DFT results

Formula  Symmetry  System  Theory  Remark  Maximum zone-center phonon frequency (no LO-TO splitting) [cm⁻¹]  measured
CdZnS2  P-4m2  -1.5% uniaxial strain along [100]  PBE  without LO-TO splitting  296  -
orthorhombic InB2N3  Cmc2_1, no. 36  +1.5% (100) biaxial strain  PET-OMAD-S (machine-learned potential)  without LO-TO splitting  1002  -
tetragonal Ru2GeSi  P4/mmm, no. 123  -  PBE  without LO-TO splitting  268  -
cubic V4C3N  Pm-3m, no. 221  -  PBEsol  without LO-TO splitting  659  -
β′-ZnAg  Pm-3m  -  MACE-MPA-0 (machine-learned potential)  without LO-TO splitting  141  -
tetragonal Al3PAs2  I-4m2, no. 119  -  PET-OMAD-S (machine-learned potential)  without LO-TO splitting  419  -
AlBN2  -  sheet  LDA  without LO-TO splitting  1299  -
trigonal YAl2N3  P3m1, no. 156  -  PBE  without LO-TO splitting  758  -
cubic CdF2  -  cell parameters taken from CaF2  PBE  without LO-TO splitting  274  unstrained CdF2 (Fm-3m): highest zone-centre phonon = 315 cm⁻¹ (300 K, Raman scattering)
trigonal SiGe  P3m1, no. 156  -0.8% (0001) biaxial strain  PBEsol  without LO-TO splitting  485  Si0.5Ge0.5 (diamond-type random alloy, Fd-3m): highest zone-centre phonon = 490 cm⁻¹ (film, 300 K, Raman scattering)
Li2ZrN2  P-3m1  +3% uniaxial strain along [11-20]  PBEsol  without LO-TO splitting  617  -
monoclinic Cd10SSe8Te  Cm, no. 8  -  PET-MAD-S 1.6 (machine-learned potential)  without LO-TO splitting  253  -